Simulation summary

Crystal, Space group, System, Method, Remark, Result, measured
NiRu, "R3̄m, No. 166", -, optB88-vdW, -, average DOS within approximately ±0.2 eV of the Fermi level 1.408 states/eV per atom; mean Fermi speed 3.504 10⁵ m/s, -
β-AlNi, -, -2% biaxial strain in the (110) plane, PET-MAD-S 1.6 (machine-learned potential), -, mean atomic volume 11.4 Å^3/atom, unstrained AlNi (Pm-3m): volume = 11.96 Å³/atom (diffraction)
CaCdF4, P4/mmm, -, rSCAN, doubtful: it includes the strain energy of another functional's geometry, formation energy per atom -3.35 eV atom⁻¹, -
Ca2MgH4P2O10, P-1, -2% biaxial strain in the (001) plane, vdW-DF-C09, -, conduction-band effective mass 0.48 m_e, -
SnHfS₄, "P3m1, No. 156", +1% biaxial strain in the (0001) plane, GW (G0W0@LDA), -, theoretical lowest direct band-gap energy E_dir 2.630 eV, -
NaYBi6, P4/mmm, at 1.5 GPa, PBEsol, -, a-axis length 4.778 Å; unit-cell parameter c 9.909 Å; ρ 10.03 g cm⁻³; mean nearest-neighbour (NN) spacing 3.379 Å; shortest Y nearest-neighbour distance 3.379 Å; longest Y bond length in the first coordination shell 3.436 Å, -
SiSn, "I4̄m2, No. 119", at 3 GPa, PBEsol, -, average DOS within approximately ±0.2 eV of the Fermi level 0.385 states/eV per atom; mean Fermi speed 12.81 10⁵ m/s, -
Ge₂ScGaS₅, "P3m1, No. 156", -, LDA, doubtful: the gap is so narrow that the bands may be crossed or inverted, theoretical lowest direct band-gap energy E_dir 0.792 eV, -
PbSnSi₄Ge₆, "Pm, No. 6", -1.5% biaxial strain in the (010) plane, r2SCAN, -, longest Ge bond length in the first coordination shell 2.682 Å; (010) out-of-plane strain 0.747 %, -
cassiterite (SnO₂), -, +1% uniaxial strain along [001], SevenNet-l3i5+D3(BJ) (machine-learned potential), without LO-TO splitting, highest phonon wavenumber at q = 0 (without LO–TO splitting) 742 1/cm, "unstrained SnO2 (rutile, P42/mnm): highest zone-centre phonon = 776 cm⁻¹ (single crystal, B2g, Raman)"
CaBaOS, "Cmcm, No. 63", -, PBEsol, -, mean atomic volume 22.6 Å^3/atom, -
Nb₃TaN₄, "C2, No. 5", C2 order with 50% unlike pairs, PET-OMat-S (machine-learned potential), -, mean atomic volume 11.1 Å^3/atom, -
SnGeSe₂, "R3̄m, No. 166", -0.5% biaxial strain in the (0001) plane, PET-OMAD-S (machine-learned potential), -, mean atomic volume 23.6 Å^3/atom, -
zinc-blende SiGe, -, -, GFN1-xTB (tight binding), -, mean atomic volume 23.1 Å^3/atom, -
Zr₄S₅Te₃, "Pm, No. 6", -, SevenNet-0 (machine-learned potential), doubtful: it includes the strain energy of another functional's geometry, formation energy per atom -1.26 eV atom⁻¹, -
ZrHfSi₂O₈, "I4̄m2, No. 119", +4.5% biaxial strain in the (001) plane, PBEsol, doubtful, elastic strain energy 45.22 meV per atom, -